First-principles data

formula & symmetry & system & theory & remark & result & lab value \\
\hline
YAgSe2 & C2/m & - & DFT-r2SCAN & - & lowest optical phonon at the zone centre (negative if imaginary) 46.79 cm⁻¹; mean electronic relative permittivity 6.956; long-wavelength refractive index (mean over directions) 2.638 & - \\
In$_4$GaP$_3$Sb$_2$ & R3m & under biaxial strain of +0.8% in the (11$\bar{2}$0) plane & DFT-HSE06 & - & volume 28.5 Å³ per atom & - \\
KSrP & F-43m & - & MS2 & - & mean electron mass 0.25 electron masses & - \\
RbCdLaF6 & P312 & - & DFT (LDA) & - & volume 19.5 Å³ per atom & - \\
CsAuMgTe2 & Cmme & - & DFT-HSE06 & without LO-TO splitting & top optical phonon 281 cm⁻¹ & - \\
Ta$_2$Nb$_3$V & R$\bar{3}$m & - & WC & - & density of states within about 0.2 eV of the Fermi level 0.964 states/eV per atom & - \\
2H-YCuO2 & P63/mmc & at 10 GPa & DFT-r2SCAN & - & lattice constant a 3.426 Å; lattice constant c 11.25 Å; density 5.353 g/cm³; mean distance to the nearest neighbour 1.897 Å; shortest distance from O to its first shell of neighbours 1.787 Å; longest distance from O to its first shell of neighbours 1.787 Å & YCuO2 (P63/mmc) at ambient pressure: a = 3.522, c = 11.42 Å (powder) \\
LaPdSn2Si & I4mm & - & r²SCAN+rVV10+SOC & - & energy of formation -0.67 eV per atom & - \\
MgSc$_2$HfO$_6$ & R3 & - & DFT-PBEsol & - & lattice constant a 5.300 Å; lattice constant c 14.15 Å; density 5.624 g/cm³; mean distance to the nearest neighbour 2.042 Å & - \\
Li$_2$VI$_3$F & Immm & - & DFT-HSE06 & - & theoretical band gap 2.53 eV & - \\
La$_2$Al$_2$Se & R$\bar{3}$m & - & DFT (LDA) & - & density of states within about 0.2 eV of the Fermi level 0.390 states/eV per atom & - \\
MgZrRuRh & P4mm & - & DFT (LDA) & - & density of states within about 0.2 eV of the Fermi level 0.406 states/eV per atom; mean Fermi velocity 5.481 10⁵ m/s & - \\
Pb2SnSSe2 & P-3m1 & - & PET-MAD-S 1.6 (machine-learned potential) & - & shear modulus (Hill average) 24.94 GPa; Young's modulus (Hill average) 64.34 GPa; elastic constant C11 83.10 GPa; elastic constant C12 29.07 GPa; elastic constant C13 41.11 GPa; elastic constant C33 70.32 GPa & - \\
NbTiC$_2$ & P4/mmm & lattice fixed to that of ZrTiC$_2$ & DFT-PBEsol & - & resistivity times mean free path, ρλ (in the basal plane) 10.21 10⁻¹⁶ Ω m²; resistivity times mean free path, ρλ (along c) 9.873 10⁻¹⁶ Ω m² & - \\
CaLaZn & Cm & - & optB88-vdW & - & density of states within about 0.4 eV of the Fermi level 0.960 states/eV per atom & - \\
Zr$_8$Sn$_3$Ge & I4mm & - & DFT-HSE06 & - & theoretical band gap 0.00 eV & - \\
Tl2CdZnF6 & P4/mmm & -1.2% biaxial strain in the (001) plane & DFT-r2SCAN & - & lattice constant a 4.248 Å; lattice constant c 8.538 Å; density 7.550 g/cm³; mean distance to the nearest neighbour 2.236 Å; shortest distance from F to its first shell of neighbours 1.960 Å; longest distance from F to its first shell of neighbours 2.124 Å & - \\
Co$_4$MnFe$_3$ & Im$\bar{3}$m & - & PET-OMat-S (machine-learned potential) & - & volume 11.6 Å³ per atom & - \\
Os$_2$AlInO$_8$ & P$\bar{1}$ & - & DFT-PBEsol & - & density of states within about 0.4 eV of the Fermi level 0.517 states/eV per atom; spin polarisation near the Fermi level -5.00 %; shear modulus (Hill average) 97.98 GPa; Young's modulus (Hill average) 256.9 GPa; highest zone-centre vibration of the computed cell 758.8 cm⁻¹; largest spin moment on one atom 0.531 μB & - \\
AuCoS$_2$ & R$\bar{3}$m & - & PET-OMat-S+D3(BJ) (machine-learned potential) & - & bulk modulus 109 GPa & - \\
FeCr2S4 & C2/m & -1.6% biaxial strain in the (001) plane & DFT-PBEsol & - & lowest optical phonon at the zone centre (negative if imaginary) 157.0 cm⁻¹ & - \\
CdZn$_3$S$_2$Se$_2$ & R3m & lattice fixed to that of MgZn$_3$S$_2$Se$_2$ & DFT-r2SCAN & without LO-TO splitting & top optical phonon 335 cm⁻¹ & - \\
Br6GeScTl & P312 & - & DFT-PBEsol & - & bulk modulus 17 GPa & - \\
ScRhNiCd & F-43m & - & DFT-r2SCAN & - & lattice constant a 6.304 Å; density 8.456 g/cm³; mean distance to the nearest neighbour 2.730 Å & - \\